crystal & symmetry & case & method & volume [Å³ per atom] & observed \\
\hline
KSrAu₂Al₂ & Cm, no. 8 & - & PET-OMat-S (machine-learned potential) & 25.2 & - \\
P₂TaNbO₈ & I-4m2, no. 119 & - & MACE-MPA-0 (machine-learned potential) & 11.2 & - \\
In3AlSb4 & Pmm2 & - & DFT-PBE & 34.8 & - \\
LaBiAl₂O₆ & I-42m, no. 121 & -0.75% (001) biaxial strain & CHGNet 0.3.0 (machine-learned potential) & 11.0 & - \\
Al3B2P2As3 & R3m & -2% biaxial strain in the (11-20) plane & DFT-PBE & 18.1 & - \\
AuBe & Pm-3m, no. 221 & - & DFT (LDA) & 12.3 & AuBe (P213): volume = 12.71 Å³/atom (diffraction) \\
Ti7CN6 & R-3m & -1.2% uniaxial strain along [1-100] & DFT (r2SCAN) & 9.5 & - \\
InGaAsSb & Pmm2, no. 25 & - & PBE+D3(BJ) & 29.0 & - \\
Ge₄InBi₃Te₁₀ & Pm, no. 6 & - & PET-MAD-S 1.6 (machine-learned potential) & 32.9 & - \\
NaSrNiF₆ & P-31c, no. 163 & - & PBE+U & 15.0 & - \\
1T-HfSe₂ & P-3m1, no. 164 & - & PBE+D3(BJ) & 24.2 & - \\
GaAlP₂ & P3m1, no. 156 & - & DFT-PBEsol & 20.6 & - \\
CuSrH₃ & Pm-3m, no. 221 & - & DFT-PBEsol & 10.2 & - \\
B2 CuZr & - & uniaxial strain ε = +0.5% along [110] & DFT (r2SCAN) & 17.3 & - \\
AlN & F-43m, no. 216 & +2% (111) biaxial strain & DFT-PBE & 11.1 & unstrained AlN (P63mc): volume = 10.43 Å³/atom (diffraction) \\
Ge₅Si & P3m1, no. 156 & - & DFT-PBEsol & 22.4 & - \\